First-principles data

tetragonal GeN2Sc2 (#129) by r²SCAN -> cell volume per atom 13.7 A^3/atom
orthorhombic AuSbTa3W2 (#65) by r²SCAN -> formation enthalpy 0.00 eV per atom
monoclinic As2Se2Te (#12) by HSE -> computed direct band gap 1.14 eV
(01-13)-oriented trigonal Nd6O7Se2 surface (#164) by r²SCAN -> adsorption energy of the undissociated H2O molecule with the r²SCAN meta-GGA -0.81 eV
orthorhombic ReW3Zr2 (#51) by r²SCAN -> modulus of elasticity in shear 94 GPa, E-modulus 248 GPa
trigonal Ge5Te2 (#164) by r2SCAN+rVV10 -> cell volume per atom 26.2 A^3/atom
trigonal CaN2Zn2 (#164) by r²SCAN -> cell volume per atom 12.2 A^3/atom
trigonal B3W2 (#164) by r²SCAN -> formation enthalpy -0.31 eV per atom
orthorhombic barium metaniobate (#55) by HSE -> computed direct band gap 4.63 eV, computed band gap with SOC 4.08 eV [experimental value: BaNb2O6 (C2221): band gap 3.77 eV (powder, diffuse reflectance), band gap 3.84 eV (powder, diffuse reflectance)]
monoclinic Mg2O4Zr (#12) by r²SCAN -> formation enthalpy -3.23 eV per atom
trigonal Ga2Hf2Ru5 (#156) by r²SCAN -> computed electronic band gap 0.00 eV
triclinic Se3Si2Te4Zr2 (#2) by r2SCAN+rVV10 -> total magnetic moment per atom 0.00 Bohr magnetons per atom
triclinic Bi8In3IrO28SbTa3 (#1) by HSE -> formation enthalpy -1.66 eV per atom
(0001)-oriented trigonal C2NPt2Ti4 surface (#164) by GGA-PBEsol -> work function Φ 4.49 eV
Ni12GeSb3 (P4/mmm) by r²SCAN -> modulus of elasticity in shear 61 GPa, E-modulus 165 GPa
trigonal InO4Rb2Sc (#164) by HSE -> cell volume per atom 15.0 A^3/atom
(111)-oriented monoclinic Ca3In3S16Sc8 surface (#12) by r2SCAN+rVV10 -> surface energy per unit area 0.60 J/m^2
orthorhombic BC2La3N (#63) by r²SCAN -> volumetric mass density 6.21 g cm⁻³, E_hull (compound itself excluded from the hull) -7 meV per atom, cohesive energy of the solid 6.18 eV per atom, DOS at the Fermi level 0.29 per eV per atom
hexagonal Bi4Sb5Sn3Sr4Th8 (#186) by r2SCAN+rVV10 -> modulus of elasticity in shear 30 GPa, E-modulus 77 GPa
tetragonal Al3Ge3NNa4O14 (#81) by r²SCAN -> computed electronic band gap 3.38 eV
AuIn2S3Cl (R-3m) by r2SCAN+rVV10 -> formation enthalpy -0.72 eV per atom
triclinic AlLiMg2N4Sr2 (#1) by an estimate of Ce³⁺'s light (r2SCAN+U ΔSCF and a learned potential's force constants, scaled to measurement) -> estimated Ce³⁺ 5d→4f emission energy 1.38 eV
CsAl2SbTe2 (P-4m2) by evGW0 -> computed electronic band gap 2.43 eV
orthorhombic Gd3O7Sb (#63) by r²SCAN (remark: the magnetic order is undecided) -> maximum local moment m_max 6.88 Bohr magnetons, saturation magnetisation μ_0M_s 0.00 T, FM stabilisation energy against the most favourable competing order -3 meV per magnetic atom
triclinic Ba6Mo5O24V (#2) by r2SCAN+U -> computed electronic band gap 0.71 eV
Na2Li3Fe5O10 (Pmmn) by r2SCAN+U+rVV10 -> computed direct band gap 2.28 eV
alpha-PbO2-type silica by r²SCAN -> formation enthalpy -2.81 eV per atom [experimental value: SiO2 (alpha quartz, P3121): formation enthalpy -910.94 kJ/mol]
Zr3Pt3Sb4 (I-43d) by HSE -> computed electronic band gap 1.09 eV
NiAs-type cobalt monoantimonide by r²SCAN -> total magnetic moment per atom 0.00 Bohr magnetons per atom
cubic B6Fe21Mn2 (#225) by r²SCAN -> cell volume per atom 10.5 A^3/atom
rhombohedral Ge2Mg9S8 (#160) by r²SCAN -> total magnetic moment per atom 0.00 Bohr magnetons per atom
monoclinic O5RbTi2Tl (#8) by HSE -> total magnetic moment per atom 0.00 Bohr magnetons per atom